DFT (LDA) predicts that pyrite-type PdSb2 has an average volume per atom of 21.9 Å3/atom. Measurements on it find a volume of 22.45 Å³/atom (diffraction).
DFT-PBEsol gives B1 ZnO (+1.6% biaxial strain in the (001) plane) a lowest zone-center optical phonon frequency (negative if imaginary) of 176.8 cm-1, a direction-averaged optical dielectric constant of 5.474, a n_∞ (orientational average) of 2.340 and a linear birefringence (e-ray index minus o-ray index) of -0.003. Measurements on unstrained ZnO (P63mc) find an electronic permittivity of 3.7 (optical frequencies). Measurements on unstrained ZnO (zincite, P63mc) find a refractive index of 2.004 (at 589 nm) and a size of the birefringence of 0.016 (at 589 nm, uniaxial positive).